Relaxed structures from a DFT study of Br on O's site in LiNbO3 (R3c)

They can include metastable forms and reference structures, such as a clean host or a free molecule. Learned potentials proposed many of the starting structures, and made any amorphous part.

A periodic cell (BrLi16Nb16O47, charge +3), relaxed in HSE06 with forces of up to 0.28 eV/Å left:
80
Lattice="-5.1376 -8.8986 0 -10.2753 0 0 -5.1376 -2.9662 -9.2559" pbc="T T T"
Nb -12.894 -10.665 -8.701
Nb -17.968 -10.367 -8.56
Nb -15.409 -6.109 -8.615
Nb -10.26 -5.93 -8.587
O -6.643 -2.973 -7.847
O -9.329 -10.663 -7.664
O -14.343 -7.311 -7.683
O -9.173 -7.203 -7.729
O -11.88 -6.341 -7.656
O -14.532 -4.559 -7.746
O -9.702 -4.424 -7.686
O -11.81 -2.802 -7.706
O -14.396 -10.61 -7.608
O -17.355 -8.888 -7.62
O -6.694 -6.147 -7.63
Li -9.96 -8.853 -7.222
O -11.884 -9.245 -7.117
Li -12.615 -4.547 -7.09
Li -15.364 -8.928 -6.923
Li -7.755 -4.476 -6.95
Nb -4.919 -3.347 -6.518
Nb -10.352 -2.95 -6.254
Nb -7.724 -7.394 -6.228
Nb -12.867 -7.318 -6.119
Br -11.583 -10.247 -5.663
O -8.836 -8.683 -5.405
O -11.374 -4.279 -5.396
O -6.112 -4.255 -5.416
O -8.733 -3.3 -5.372
O -16.015 -10.339 -5.318
O -13.9 -8.651 -5.309
O -16.385 -7.617 -5.309
O -8.33 -5.883 -5.338
O -13.556 -5.834 -5.312
O -13.822 -3.126 -5.335
O -11.268 -7.478 -5.162
Li -7.805 -10.338 -4.716
Li -10.275 -5.784 -4.68
Li -5.188 -5.891 -4.577
Li -8.422 -1.664 -4.504
Nb -15.485 -8.792 -3.886
Nb -12.831 -4.452 -3.891
Nb -7.72 -4.431 -3.93
Nb -10.223 -8.687 -3.793
O -7.111 -2.805 -3.182
O -12.188 -2.879 -3.056
O -4.171 -1.264 -3.12
O -6.826 -9.046 -2.996
O -14.797 -7.319 -2.998
O -11.819 -5.699 -2.998
O -6.673 -5.698 -3.045
O -9.31 -4.632 -2.986
O -4.19 -4.631 -3.008
O -9.344 -1.225 -2.986
O -11.822 -9.006 -2.928
O -9.485 -7.266 -2.92
Li -7.59 -7.331 -2.358
Li -10.236 -2.928 -2.357
Li -5.165 -2.906 -2.43
Li -12.842 -7.37 -2.317
Nb -2.529 -1.575 -1.686
Nb -5.124 -5.88 -1.593
Nb -7.724 -1.45 -1.626
Nb -10.194 -5.931 -1.544
O -8.729 -2.798 -0.791
O -3.598 -2.784 -0.77
O -8.424 -8.887 -0.731
O -13.466 -8.833 -0.738
O -11.248 -7.204 -0.704
O -6.189 -7.183 -0.708
O -13.793 -6.132 -0.672
O -10.94 -4.393 -0.71
O -5.8 -4.394 -0.726
O -11.246 -1.71 -0.729
O -6.116 -1.737 -0.71
O -8.618 -6.089 -0.571
Li -15.416 -8.877 -0.256
Li -7.687 -4.333 -0.104
Li -2.616 -4.443 -0.023
Li -5.239 -0.06 -0.044

A periodic cell (BrLi16Nb16O47, charge +2, net moment 1 μB), relaxed in HSE06 with forces of up to 0.27 eV/Å left:
80
Lattice="-5.1376 -8.8986 0 -10.2753 0 0 -5.1376 -2.9662 -9.2559" pbc="T T T"
Nb -12.852 -10.554 -8.614
Nb -17.971 -10.378 -8.552
Nb -15.435 -6.1 -8.622
Nb -10.265 -5.923 -8.574
O -14.573 -4.537 -7.76
O -6.657 -2.942 -7.826
O -9.328 -10.666 -7.677
O -14.379 -7.293 -7.686
O -9.208 -7.222 -7.711
O -11.894 -6.257 -7.666
O -9.675 -4.424 -7.672
O -11.816 -2.809 -7.693
O -14.426 -10.63 -7.635
O -17.359 -8.884 -7.629
O -6.725 -6.144 -7.646
O -12.055 -8.999 -7.504
Li -10.082 -8.874 -7.235
Li -12.647 -4.545 -7.042
Li -15.376 -8.92 -6.927
Li -7.752 -4.473 -6.948
Nb -4.936 -3.348 -6.485
Nb -12.842 -7.36 -6.153
Nb -7.735 -7.408 -6.224
Nb -10.337 -2.958 -6.247
Br -11.426 -10.274 -5.557
O -8.798 -8.689 -5.364
O -11.348 -4.28 -5.377
O -6.11 -4.311 -5.417
O -8.709 -3.274 -5.361
O -16.022 -10.343 -5.332
O -13.9 -8.669 -5.327
O -16.381 -7.621 -5.321
O -13.526 -5.856 -5.343
O -8.343 -5.888 -5.344
O -13.803 -3.147 -5.343
O -11.251 -7.479 -5.19
Li -7.78 -10.353 -4.673
Li -10.273 -5.801 -4.666
Li -5.155 -5.923 -4.591
Li -8.321 -1.625 -4.523
Nb -15.471 -8.807 -3.901
Nb -12.829 -4.45 -3.891
Nb -7.719 -4.444 -3.917
Nb -10.228 -8.709 -3.782
O -7.11 -2.867 -3.098
O -4.167 -1.261 -3.079
O -6.811 -9.073 -3.018
O -14.786 -7.33 -3.019
O -11.825 -5.719 -3.002
O -6.686 -5.723 -3.043
O -9.327 -4.628 -3.003
O -4.201 -4.647 -3.024
O -12.217 -2.892 -3.047
O -9.315 -1.241 -3.011
O -11.826 -8.999 -2.909
O -9.494 -7.258 -2.937
Li -10.263 -2.915 -2.372
Li -5.148 -2.926 -2.402
Li -12.849 -7.374 -2.309
Li -7.603 -7.371 -2.31
Nb -10.207 -5.933 -1.559
Nb -5.13 -5.892 -1.6
Nb -7.72 -1.467 -1.605
Nb -2.555 -1.514 -1.636
O -6.17 -7.217 -0.753
O -8.727 -2.803 -0.777
O -3.594 -2.784 -0.755
O -13.472 -8.842 -0.732
O -8.378 -8.848 -0.741
O -11.247 -7.208 -0.704
O -13.791 -6.141 -0.686
O -10.952 -4.39 -0.724
O -5.792 -4.401 -0.719
O -11.236 -1.7 -0.734
O -6.101 -1.72 -0.704
O -8.626 -6.087 -0.603
Li -15.42 -8.879 -0.226
Li -7.682 -4.364 -0.053
Li -2.629 -4.449 -0.026
Li -5.178 -0.03 -0.028

A periodic cell (BrLi16Nb16O47, charge +1), relaxed in HSE06 with forces of up to 0.26 eV/Å left:
80
Lattice="-5.1376 -8.8986 0 -10.2753 0 0 -5.1376 -2.9662 -9.2559" pbc="T T T"
Li -10.267 -2.968 -9.254
Li -12.794 -7.426 -9.231
Nb -15.453 -6.095 -8.626
Nb -10.262 -5.921 -8.556
Nb -17.973 -10.389 -8.541
Nb -12.804 -10.409 -8.538
O -14.596 -4.525 -7.79
O -6.641 -2.877 -7.771
O -9.314 -10.663 -7.672
O -12.205 -8.851 -7.692
O -14.426 -7.278 -7.667
O -9.24 -7.248 -7.685
O -11.885 -6.194 -7.659
O -6.751 -6.139 -7.659
O -9.642 -4.422 -7.663
O -11.806 -2.808 -7.684
O -14.435 -10.619 -7.636
O -17.355 -8.875 -7.638
Li -10.194 -8.888 -7.176
Li -12.658 -4.533 -6.987
Li -7.738 -4.461 -6.967
Li -15.394 -8.917 -6.92
Nb -4.959 -3.372 -6.47
Nb -12.817 -7.408 -6.186
Nb -7.737 -7.422 -6.218
Nb -10.302 -2.954 -6.248
Br -11.284 -10.341 -5.416
O -13.495 -5.881 -5.37
O -6.1 -4.379 -5.417
O -11.313 -4.275 -5.371
O -8.676 -3.257 -5.355
O -13.776 -3.184 -5.37
O -16.023 -10.346 -5.33
O -13.879 -8.693 -5.329
O -8.751 -8.698 -5.317
O -16.369 -7.632 -5.329
O -8.348 -5.896 -5.347
O -11.229 -7.521 -5.228
Li -7.755 -10.384 -4.651
Li -10.271 -5.837 -4.667
Li -15.399 -5.962 -4.604
Li -8.233 -1.603 -4.509
Nb -15.461 -8.828 -3.901
Nb -12.822 -4.45 -3.905
Nb -7.717 -4.461 -3.907
Nb -10.215 -8.738 -3.75
O -6.792 -9.085 -3.014
O -14.774 -7.34 -3.032
O -9.498 -7.241 -2.969
O -11.827 -5.745 -3.023
O -6.692 -5.744 -3.033
O -4.2 -4.656 -3.041
O -9.341 -4.623 -3.022
O -12.225 -2.908 -3.049
O -7.113 -2.913 -3.045
O -9.294 -1.254 -3.01
O -4.141 -1.262 -3.02
O -11.82 -9.005 -2.885
Li -10.278 -2.915 -2.379
Li -5.135 -2.942 -2.373
Li -12.856 -7.389 -2.296
Li -7.621 -7.381 -2.263
Nb -10.233 -5.936 -1.581
Nb -5.124 -5.897 -1.605
Nb -7.713 -1.494 -1.576
Nb -2.564 -1.476 -1.584
O -6.147 -7.219 -0.751
O -8.707 -2.83 -0.757
O -13.474 -8.857 -0.719
O -8.346 -8.845 -0.723
O -11.249 -7.217 -0.709
O -13.778 -6.15 -0.698
O -8.644 -6.115 -0.666
O -10.962 -4.388 -0.739
O -5.765 -4.398 -0.724
O -3.574 -2.793 -0.727
O -11.206 -1.696 -0.736
O -6.08 -1.71 -0.696
Li -15.425 -8.883 -0.169
Li -2.632 -4.462 -0.009

A periodic cell (BrLi16Nb16O47, net moment 1 μB), relaxed in HSE06 with forces of up to 0.18 eV/Å left:
80
Lattice="-5.1376 -8.8986 0 -10.2753 0 0 -5.1376 -2.9662 -9.2559" pbc="T T T"
Li -7.754 -7.429 -9.254
Li -12.808 -7.415 -9.233
Nb -15.428 -6.107 -8.657
Nb -17.94 -10.419 -8.61
Nb -10.268 -5.919 -8.555
Nb -12.813 -10.4 -8.541
O -6.659 -2.872 -7.78
O -9.325 -10.688 -7.673
O -12.191 -8.857 -7.688
O -14.406 -7.299 -7.68
O -9.265 -7.256 -7.692
O -11.894 -6.187 -7.657
O -14.637 -4.569 -7.69
O -9.634 -4.427 -7.662
O -11.809 -2.833 -7.69
O -14.445 -10.616 -7.639
O -17.395 -8.907 -7.606
O -6.771 -6.169 -7.639
Li -10.167 -8.925 -7.161
Li -12.69 -4.542 -6.98
Li -7.707 -4.468 -6.974
Li -15.408 -8.915 -6.94
Nb -4.938 -3.298 -6.483
Nb -7.713 -7.409 -6.275
Nb -10.321 -2.958 -6.26
Nb -12.828 -7.408 -6.189
Br -11.345 -10.34 -5.391
O -13.502 -5.885 -5.362
O -11.32 -4.284 -5.372
O -6.126 -4.323 -5.393
O -8.702 -3.261 -5.359
O -13.765 -3.174 -5.351
O -16.029 -10.352 -5.331
O -13.893 -8.693 -5.33
O -8.784 -8.684 -5.316
O -16.37 -7.635 -5.328
O -8.36 -5.904 -5.338
O -11.246 -7.506 -5.225
Li -7.762 -10.357 -4.664
Li -10.263 -5.836 -4.667
Li -15.41 -5.93 -4.636
Li -8.294 -1.629 -4.516
Nb -7.687 -4.495 -3.977
Nb -15.467 -8.811 -3.902
Nb -12.824 -4.446 -3.902
Nb -10.185 -8.748 -3.782
O -6.799 -9.081 -3.016
O -14.767 -7.336 -3.029
O -11.837 -5.751 -3.031
O -6.677 -5.752 -3.035
O -9.345 -4.641 -3.011
O -4.2 -4.645 -3.037
O -12.209 -2.913 -3.039
O -7.162 -2.914 -3.003
O -4.134 -1.284 -3.027
O -9.312 -1.245 -3.013
O -11.808 -8.997 -2.875
O -9.499 -7.278 -2.948
Li -10.254 -2.921 -2.378
Li -5.156 -2.945 -2.383
Li -12.833 -7.393 -2.302
Li -7.627 -7.377 -2.261
Nb -10.201 -5.884 -1.63
Nb -5.134 -5.894 -1.605
Nb -7.678 -1.498 -1.625
Nb -2.568 -1.48 -1.584
O -6.147 -7.225 -0.754
O -13.485 -8.856 -0.721
O -8.355 -8.849 -0.727
O -11.273 -7.182 -0.677
O -13.795 -6.137 -0.694
O -8.629 -6.118 -0.673
O -10.99 -4.401 -0.72
O -5.781 -4.394 -0.726
O -8.728 -2.786 -0.722
O -3.573 -2.798 -0.724
O -11.217 -1.686 -0.722
O -6.068 -1.712 -0.695
Li -15.417 -8.88 -0.172
Li -10.272 -8.876 -0.03

A periodic cell (BrLi16Nb16O47, net moment 1 μB), relaxed in HSE06 with forces of up to 0.20 eV/Å left:
80
Lattice="-5.1376 -8.8986 0 -10.2753 0 0 -5.1376 -2.9662 -9.2559" pbc="T T T"
Li -12.818 -7.452 -9.237
Nb -12.833 -10.407 -8.559
Nb -15.413 -6.045 -8.58
Nb -10.276 -5.918 -8.55
Nb -17.969 -10.394 -8.543
O -14.54 -4.535 -7.823
O -6.688 -2.882 -7.791
O -9.319 -10.667 -7.689
O -12.205 -8.844 -7.717
O -14.419 -7.298 -7.663
O -9.246 -7.245 -7.681
O -9.634 -4.418 -7.671
O -11.808 -2.809 -7.679
O -14.454 -10.613 -7.648
O -17.357 -8.878 -7.633
O -11.888 -6.176 -7.646
O -6.746 -6.14 -7.647
Li -10.202 -8.909 -7.219
Li -7.745 -4.464 -6.967
Li -15.394 -8.918 -6.931
Li -12.725 -4.504 -6.945
Nb -5.044 -3.351 -6.472
Nb -12.815 -7.422 -6.187
Nb -7.739 -7.419 -6.22
Nb -10.298 -2.968 -6.241
Br -11.273 -10.32 -5.423
O -13.5 -5.924 -5.351
O -6.116 -4.39 -5.37
O -11.258 -4.299 -5.368
O -8.657 -3.248 -5.363
O -16.026 -10.356 -5.325
O -13.882 -8.708 -5.329
O -8.738 -8.705 -5.316
O -16.368 -7.631 -5.328
O -8.354 -5.902 -5.344
O -13.69 -3.27 -5.346
O -11.222 -7.521 -5.234
Li -2.647 -1.529 -4.677
Li -15.398 -5.956 -4.603
Li -10.286 -5.846 -4.624
Li -8.228 -1.595 -4.521
Nb -15.464 -8.829 -3.903
Nb -7.703 -4.454 -3.909
Nb -12.864 -4.386 -3.945
Nb -10.21 -8.741 -3.755
O -6.789 -9.071 -3.009
O -14.775 -7.342 -3.029
O -9.501 -7.237 -2.986
O -11.807 -5.729 -3.038
O -6.702 -5.745 -3.017
O -4.208 -4.66 -3.021
O -9.331 -4.608 -3.028
O -12.211 -2.887 -3.028
O -7.099 -2.903 -3.045
O -9.29 -1.257 -3.012
O -4.14 -1.27 -3.023
O -11.816 -9 -2.882
Li -10.277 -2.922 -2.35
Li -5.135 -2.938 -2.366
Li -12.834 -7.36 -2.316
Li -7.646 -7.366 -2.251
Nb -10.282 -5.897 -1.606
Nb -5.12 -5.895 -1.599
Nb -7.715 -1.491 -1.583
Nb -2.552 -1.481 -1.582
O -6.144 -7.222 -0.753
O -8.698 -2.838 -0.774
O -13.474 -8.852 -0.729
O -8.364 -8.839 -0.748
O -11.267 -7.209 -0.715
O -13.781 -6.138 -0.688
O -8.666 -6.119 -0.695
O -10.945 -4.361 -0.734
O -5.772 -4.396 -0.714
O -3.571 -2.789 -0.721
O -11.203 -1.679 -0.725
O -6.079 -1.706 -0.697
Li -15.416 -8.877 -0.154
Li -10.273 -8.886 -0.011
Li -2.601 -4.444 -0.002

A periodic cell (BrLi16Nb16O47, charge -1), relaxed in HSE06 with forces of up to 0.18 eV/Å left:
80
Lattice="-5.1376 -8.8986 0 -10.2753 0 0 -5.1376 -2.9662 -9.2559" pbc="T T T"
Li -12.869 -7.406 -9.232
Li -7.694 -7.389 -9.207
Nb -17.949 -10.406 -8.556
Nb -12.827 -10.388 -8.567
Nb -10.269 -5.93 -8.537
Nb -15.374 -5.844 -8.512
O -14.183 -4.459 -7.857
O -9.331 -10.724 -7.775
O -6.676 -2.887 -7.81
O -12.209 -8.848 -7.694
O -9.291 -7.278 -7.68
O -9.623 -4.43 -7.654
O -11.762 -2.805 -7.686
O -14.438 -10.602 -7.641
O -17.372 -8.928 -7.598
O -14.441 -7.189 -7.595
O -11.873 -6.181 -7.625
O -6.864 -6.226 -7.604
Li -10.165 -8.958 -7.161
Li -15.4 -8.861 -6.952
Li -7.73 -4.5 -6.957
Li -12.588 -4.482 -6.905
Nb -5.046 -3.52 -6.649
Nb -7.702 -7.346 -6.26
Nb -12.832 -7.426 -6.186
Nb -10.273 -2.943 -6.234
Br -11.191 -10.44 -5.44
O -6.135 -4.481 -5.386
O -11.262 -4.275 -5.361
O -13.763 -3.341 -5.388
O -8.645 -3.227 -5.36
O -16.044 -10.354 -5.321
O -13.88 -8.728 -5.336
O -8.761 -8.707 -5.33
O -16.37 -7.642 -5.309
O -13.482 -5.945 -5.292
O -8.422 -5.907 -5.292
O -11.23 -7.543 -5.237
Li -7.833 -10.415 -4.742
Li -15.4 -5.969 -4.588
Li -10.301 -5.844 -4.604
Li -8.148 -1.568 -4.503
Nb -15.457 -8.834 -3.9
Nb -7.676 -4.475 -3.937
Nb -12.874 -4.375 -3.948
Nb -10.16 -8.726 -3.816
O -6.769 -9.057 -2.978
O -11.8 -9.042 -2.956
O -14.77 -7.344 -3.021
O -9.529 -7.252 -2.956
O -6.699 -5.753 -3.004
O -11.819 -5.693 -3.02
O -9.318 -4.615 -3.012
O -4.218 -4.641 -3.012
O -12.216 -2.872 -3.04
O -7.093 -2.923 -3.045
O -9.287 -1.267 -3.028
O -4.105 -1.262 -3.01
Li -5.137 -2.912 -2.384
Li -12.792 -7.394 -2.334
Li -10.24 -2.922 -2.311
Li -7.663 -7.351 -2.244
Nb -5.106 -5.87 -1.593
Nb -10.295 -5.817 -1.573
Nb -7.674 -1.48 -1.611
Nb -2.564 -1.474 -1.586
O -13.438 -8.814 -0.809
O -6.148 -7.203 -0.753
O -8.685 -2.794 -0.783
O -8.37 -8.837 -0.743
O -11.269 -7.187 -0.719
O -13.784 -6.108 -0.676
O -8.663 -6.107 -0.667
O -5.785 -4.383 -0.715
O -10.935 -4.338 -0.674
O -3.545 -2.79 -0.709
O -6.051 -1.702 -0.701
O -11.19 -1.638 -0.692
Li -15.364 -8.791 -0.262
Li -10.272 -8.868 -0.031

A periodic cell (BrLi16Nb16O47, charge +7), relaxed in DD-RSH-CAM with forces of up to 0.15 eV/Å left:
80
Lattice="-5.1376 -8.8986 0 -10.2753 0 0 -5.1376 -2.9662 -9.2559" pbc="T T T"
Nb -15.407 -5.994 -8.806
Li -10.245 -2.859 -8.783
Nb -10.48 -5.706 -8.714
Nb -17.986 -10.38 -8.509
Nb -12.836 -10.341 -8.483
Li -10.321 -9.101 -8.495
O -17.398 -8.823 -7.662
O -11.942 -6.168 -7.73
O -14.436 -10.642 -7.585
O -9.324 -10.583 -7.596
O -12.183 -8.849 -7.59
O -14.521 -7.282 -7.61
O -6.746 -6.068 -7.639
O -14.638 -4.558 -7.614
O -9.734 -4.447 -7.595
O -11.805 -2.72 -7.614
O -6.642 -2.713 -7.612
O -9.512 -7.624 -7.334
Li -15.469 -9.04 -7.009
Li -7.799 -4.335 -6.969
Li -12.664 -4.482 -6.913
Nb -4.992 -3.295 -6.493
Nb -13.143 -7.373 -6.351
Nb -7.426 -7.188 -6.349
Br -10.131 -8.532 -6.063
Nb -10.296 -2.924 -6.132
O -8.288 -5.905 -5.378
O -16.022 -10.292 -5.284
O -13.793 -8.685 -5.293
O -16.284 -7.591 -5.298
O -11.114 -7.46 -5.329
O -13.442 -5.871 -5.334
O -11.336 -4.213 -5.274
O -6.165 -4.193 -5.348
O -8.689 -3.197 -5.263
O -13.89 -3.122 -5.303
O -8.737 -8.625 -5.226
Li -5.087 -5.859 -4.58
Li -10.179 -5.836 -4.587
Li -13.055 -10.334 -4.515
Li -2.745 -1.523 -4.495
Nb -15.525 -8.857 -3.887
Nb -12.811 -4.474 -3.909
Nb -7.652 -4.402 -3.946
O -4.211 -4.707 -3.053
O -14.81 -7.393 -2.987
O -11.844 -5.7 -2.967
O -6.68 -5.724 -3.033
O -9.329 -4.721 -3.018
O -7.116 -2.918 -3.015
O -9.292 -1.311 -2.992
O -11.945 -9.142 -2.884
O -6.762 -9.124 -2.941
O -9.561 -7.346 -2.902
O -12.278 -2.914 -2.948
Li -10.316 -3.001 -2.752
O -4.156 -1.406 -2.833
Li -5.187 -3.051 -2.666
Li -7.591 -7.381 -2.361
Li -12.89 -7.336 -2.436
Nb -10.257 -8.859 -2.174
Nb -5.134 -5.891 -1.732
Nb -7.92 -1.429 -1.661
Nb -10.148 -5.86 -1.63
Nb -2.593 -1.643 -1.515
O -8.606 -8.935 -0.791
O -11.103 -7.435 -0.847
O -6.194 -7.131 -0.659
O -13.848 -6.232 -0.665
O -10.965 -4.417 -0.661
O -5.654 -4.411 -0.659
O -8.694 -2.867 -0.667
O -6.026 -1.516 -0.743
O -13.517 -8.914 -0.63
O -8.664 -6.095 -0.599
O -11.188 -1.66 -0.613
O -3.5 -2.852 -0.489
Li -5.221 -8.781 -0.324
Li -12.873 -4.595 -0.28
Li -7.581 -4.488 -0.136

A periodic cell (BrLi16Nb16O47, charge +6, net moment 1 μB), relaxed in DD-RSH-CAM with forces of up to 0.15 eV/Å left:
80
Lattice="-5.1376 -8.8986 0 -10.2753 0 0 -5.1376 -2.9662 -9.2559" pbc="T T T"
Nb -15.447 -5.994 -8.835
Li -10.267 -2.944 -8.781
Nb -17.983 -10.386 -8.506
Nb -12.841 -10.35 -8.49
Nb -10.257 -5.91 -8.51
Li -10.244 -8.88 -8.36
O -17.4 -8.84 -7.692
O -11.905 -6.212 -7.702
O -14.438 -10.646 -7.601
O -9.334 -10.588 -7.561
O -12.185 -8.88 -7.567
O -14.533 -7.28 -7.636
O -9.267 -7.221 -7.637
O -6.725 -6.014 -7.631
O -14.613 -4.569 -7.634
O -9.709 -4.404 -7.597
O -11.815 -2.734 -7.606
O -6.632 -2.728 -7.627
Li -15.523 -9.022 -6.95
Li -12.616 -4.509 -6.969
Li -7.768 -4.261 -6.918
Nb -4.981 -3.331 -6.502
Nb -13.155 -7.367 -6.405
Nb -7.54 -7.146 -6.41
Nb -10.295 -2.944 -6.136
Br -10.283 -8.907 -5.752
O -13.434 -5.883 -5.352
O -6.172 -4.204 -5.364
O -16.024 -10.313 -5.288
O -13.815 -8.678 -5.322
O -8.729 -8.707 -5.313
O -16.385 -7.655 -5.347
O -11.097 -7.546 -5.348
O -8.314 -5.891 -5.348
O -11.323 -4.231 -5.29
O -8.676 -3.184 -5.262
O -13.883 -3.137 -5.308
Li -5.142 -5.913 -4.571
Li -10.161 -5.872 -4.537
Li -2.649 -1.551 -4.529
Li -7.952 -1.435 -4.454
Nb -15.501 -8.857 -3.912
Nb -12.833 -4.477 -3.909
Nb -7.652 -4.388 -3.928
O -6.768 -9.121 -2.975
O -14.824 -7.36 -3.034
O -11.843 -5.706 -2.986
O -6.686 -5.727 -3.045
O -9.323 -4.713 -3.003
O -4.203 -4.704 -3.036
O -12.259 -2.9 -2.999
O -7.109 -2.909 -3.005
O -9.27 -1.265 -2.996
O -11.966 -9.103 -2.922
O -9.601 -7.35 -2.876
O -4.156 -1.362 -2.902
Li -10.274 -2.968 -2.745
Li -7.622 -7.396 -2.413
Li -12.909 -7.325 -2.44
Li -5.159 -3.057 -2.425
Nb -10.301 -8.913 -2.152
Nb -5.161 -5.914 -1.707
Nb -10.162 -5.884 -1.623
Nb -2.565 -1.587 -1.587
Nb -7.844 -1.433 -1.593
O -8.58 -8.92 -0.809
O -11.142 -7.413 -0.824
O -6.019 -1.456 -0.815
O -6.216 -7.149 -0.681
O -13.877 -6.237 -0.653
O -10.997 -4.413 -0.665
O -5.683 -4.412 -0.689
O -8.71 -2.862 -0.681
O -13.539 -8.907 -0.617
O -8.676 -6.081 -0.588
O -3.53 -2.807 -0.636
O -11.182 -1.644 -0.639
Li -5.211 -8.766 -0.282
Li -12.966 -4.57 -0.17
Li -7.571 -4.43 -0.159

A periodic cell (BrLi16Nb16O47, charge +5), relaxed in DD-RSH-CAM with forces of up to 0.18 eV/Å left:
80
Lattice="-5.1376 -8.8986 0 -10.2753 0 0 -5.1376 -2.9662 -9.2559" pbc="T T T"
Nb -15.447 -6.042 -8.756
Li -10.255 -2.942 -8.795
Nb -17.953 -10.396 -8.528
Nb -12.859 -10.354 -8.512
Nb -10.25 -5.879 -8.53
Li -10.223 -8.84 -8.287
O -17.377 -8.857 -7.711
O -9.226 -7.171 -7.685
O -11.898 -6.171 -7.735
O -9.3 -10.66 -7.616
O -14.449 -10.64 -7.603
O -12.252 -8.859 -7.638
O -14.475 -7.26 -7.642
O -6.725 -6.053 -7.626
O -14.63 -4.563 -7.618
O -9.687 -4.388 -7.599
O -11.797 -2.753 -7.617
O -6.638 -2.715 -7.621
Li -12.624 -4.502 -6.976
Li -15.482 -8.993 -6.94
Li -7.756 -4.283 -6.922
Nb -4.98 -3.306 -6.494
Nb -7.589 -7.194 -6.369
Nb -13.075 -7.371 -6.339
Nb -10.295 -2.941 -6.131
Br -10.322 -8.968 -5.829
O -8.726 -8.679 -5.354
O -11.202 -7.588 -5.356
O -6.173 -4.193 -5.36
O -16.037 -10.314 -5.288
O -13.855 -8.68 -5.335
O -16.404 -7.662 -5.335
O -13.426 -5.883 -5.341
O -8.313 -5.88 -5.349
O -11.323 -4.235 -5.296
O -8.672 -3.17 -5.258
O -13.87 -3.142 -5.302
Li -10.204 -6.014 -4.568
Li -5.144 -5.913 -4.576
Li -2.717 -1.462 -4.539
Li -13.041 -10.306 -4.445
Nb -15.498 -8.871 -3.908
Nb -12.826 -4.448 -3.899
Nb -7.663 -4.384 -3.927
O -6.688 -5.721 -3.052
O -6.774 -9.117 -2.971
O -14.828 -7.366 -3.043
O -11.847 -5.703 -2.987
O -9.325 -4.703 -2.991
O -4.194 -4.7 -3.035
O -12.237 -2.899 -2.979
O -7.102 -2.91 -3.001
O -9.27 -1.272 -2.993
O -11.975 -9.107 -2.93
O -9.607 -7.343 -2.887
O -4.149 -1.359 -2.912
Li -10.264 -2.962 -2.643
Li -7.629 -7.385 -2.408
Li -12.912 -7.335 -2.444
Li -5.135 -3.052 -2.412
Nb -10.306 -8.92 -2.193
Nb -5.16 -5.918 -1.692
Nb -10.182 -5.876 -1.636
Nb -2.529 -1.571 -1.572
Nb -7.84 -1.454 -1.586
O -8.58 -8.905 -0.816
O -11.158 -7.423 -0.835
O -6.002 -1.456 -0.824
O -6.211 -7.168 -0.7
O -13.874 -6.226 -0.658
O -10.994 -4.413 -0.662
O -5.693 -4.421 -0.688
O -8.728 -2.852 -0.693
O -3.539 -2.793 -0.67
O -13.528 -8.908 -0.643
O -8.688 -6.092 -0.617
O -11.186 -1.648 -0.618
Li -5.184 -8.77 -0.216
Li -2.701 -4.544 -0.123
Li -7.589 -4.434 -0.079

A periodic cell (BrLi16Nb16O47, charge +4, net moment 1 μB), relaxed in DD-RSH-CAM with forces of up to 0.16 eV/Å left:
80
Lattice="-5.1376 -8.8986 0 -10.2753 0 0 -5.1376 -2.9662 -9.2559" pbc="T T T"
Li -10.245 -2.973 -8.84
Nb -15.445 -6.054 -8.717
Nb -17.95 -10.397 -8.562
Nb -12.865 -10.32 -8.51
Nb -10.247 -5.927 -8.512
Li -10.266 -8.923 -7.937
O -17.306 -8.847 -7.819
O -9.307 -10.64 -7.685
O -14.461 -7.245 -7.682
O -9.269 -7.231 -7.65
O -11.917 -6.152 -7.747
O -14.461 -10.641 -7.618
O -12.251 -8.848 -7.632
O -6.738 -6.096 -7.641
O -14.671 -4.511 -7.637
O -9.687 -4.408 -7.612
O -11.807 -2.76 -7.642
O -6.658 -2.703 -7.631
Li -15.442 -8.973 -6.957
Li -12.667 -4.499 -6.992
Li -7.75 -4.32 -6.954
Nb -4.995 -3.242 -6.502
Nb -13.032 -7.355 -6.262
Nb -7.581 -7.275 -6.348
Nb -10.313 -2.948 -6.154
O -8.388 -8.949 -5.509
O -16.339 -7.637 -5.365
O -13.548 -5.831 -5.36
O -6.188 -4.172 -5.385
O -16.035 -10.333 -5.291
Br -10.16 -8.885 -5.336
O -13.885 -8.699 -5.349
O -11.411 -7.365 -5.279
O -8.316 -5.959 -5.34
O -11.354 -4.236 -5.321
O -8.689 -3.205 -5.287
O -13.888 -3.114 -5.315
Li -10.276 -5.911 -4.625
Li -5.16 -5.897 -4.599
Li -13.076 -10.333 -4.482
Li -2.584 -1.554 -4.529
Nb -15.486 -8.86 -3.908
Nb -12.865 -4.451 -3.906
Nb -7.665 -4.399 -3.938
O -6.687 -5.716 -3.06
O -6.765 -9.121 -2.98
O -14.835 -7.364 -3.028
O -11.868 -5.688 -2.992
O -9.336 -4.701 -3.019
O -4.215 -4.68 -3.024
O -12.248 -2.9 -2.999
O -7.115 -2.914 -3.024
O -9.273 -1.276 -3.009
O -11.992 -9.102 -2.949
O -9.562 -7.329 -2.88
O -4.142 -1.404 -2.887
Li -10.279 -2.965 -2.594
Li -7.611 -7.389 -2.391
Li -12.917 -7.339 -2.449
Li -5.169 -3.056 -2.363
Nb -10.3 -8.922 -2.261
Nb -5.158 -5.907 -1.652
Nb -10.185 -5.869 -1.647
Nb -2.536 -1.577 -1.558
Nb -7.83 -1.455 -1.596
O -11.15 -7.43 -0.884
O -6.001 -1.448 -0.863
O -8.593 -8.908 -0.839
O -13.523 -8.892 -0.673
O -6.221 -7.166 -0.71
O -13.846 -6.209 -0.705
O -10.971 -4.382 -0.711
O -5.717 -4.381 -0.716
O -8.723 -2.829 -0.7
O -8.694 -6.078 -0.616
O -3.522 -2.81 -0.636
O -11.192 -1.637 -0.633
Li -5.181 -8.778 -0.214
Li -12.922 -4.554 -0.11
Li -7.622 -4.404 -0.027
